## Mg2VO3 (magnesium vanadium oxide) (space group I4/mmm, no. 139)
DFT-HSE06 results
calculated band gap: 2.52 eV

## vacancy-ordered double perovskite cesium hexachlorostannate (space group Fm-3m, no. 225)
G0W0 with spin-orbit coupling results
calculated band gap: 5.62 eV
expt.: band gap = 3.9 eV (vacancy-ordered double perovskite)

## rocksalt lead sulfide
DFT-HSE06 results
calculated band gap: 0.81 eV
expt.: band gap = 0.41 eV (powder, diffuse reflectance)

## silicon disulfide (space group Pna21, no. 33)
DFT-HSE06 results
calculated band gap: 4.20 eV